DFT results

## Ca2Y2CAs2 (P-6m2, hexagonal), (11-20)-oriented surface, 6.2 Å film
DFT-LDA results
work function: 3.70 eV

## ordered Zr0.5Ti0.5N (P4/mmm, tetragonal)
DFT (PBEsol) results
lattice constant a: 3.120 Å
lattice constant c: 4.394 Å

## TiPdSi2 (P2_1/m, monoclinic), (010)-oriented surface, 7.0 Å film
DFT (PBE) results
work function: 4.32 eV

## IrSi (P2_13, cubic), (001)-oriented surface, 7.1 Å film
DFT (PBEsol) results
work function: 4.79 eV
measured: IrSi (Pnma): work function = 5.08 eV (photoemission in UHV)